Simulation summary

Within r2SCAN, orthorhombic CsTaF₆ [Cmmm, #65] is found to have a formation energy from the elements of -3.52 eV per atom.
Within r2SCAN, tetragonal Li₂PdAs₂ [I4₁/amd, #141] is found to have a formation energy from the elements of -0.57 eV per atom.
Within PBEsol, rhombohedral BeB₂ [R3m, #160] is found to have a formation energy from the elements of -0.01 eV per atom. Experiment gives BeB2 (phase not stated) a formation enthalpy of -15.5 kcal/mol (298 K).
monoclinic YTiO₃Br [C2/m, #12] was studied in r2SCAN, where its formation energy from the elements equals -3.28 eV per atom.
monoclinic SnCl₃ [C2, #5] was studied in r2SCAN, where its formation energy from the elements equals -1.12 eV per atom.
tetragonal ThAl₂ [I4₁/amd, #141] was studied in r2SCAN, where its formation energy from the elements equals -0.50 eV per atom. Experiment gives ThAl2 (P6/mmm) a formation enthalpy of -140 kJ/mol (298 K, direct synthesis calorimetry).
orthorhombic ThGe₂ [Cmmm, #65] was studied in r2SCAN, where its formation energy from the elements equals -0.67 eV per atom.
Within r2SCAN, hexagonal ZrNi₂Be₃ [P6/mmm, #191] is found to have a formation energy from the elements of -0.45 eV per atom.
tetragonal ThNiC [P4₂/mmc, #131] was studied in r2SCAN, where its formation energy from the elements equals -0.39 eV per atom.
BaHg2As2 [I4/mmm] was studied in r2SCAN, where its formation energy from the elements equals -0.47 eV per atom.
Within r2SCAN+rVV10, tetragonal Rb₄PdS [I4₁/amd, #141] is found to have a formation energy from the elements of -0.53 eV per atom.
TmOBr [P4/nmm] was studied in vdW-DF-cx, where its formation energy from the elements equals -3.07 eV per atom.